DFT results

WC-type chromium monocarbide [#187] / PBEsol / volume per atom: 8.0 A^3/atom
K4ZnP2 [#166] / PBEsol / volume per atom: 33.2 A^3/atom [measured: volume = 34.53 Å³/atom (diffraction)]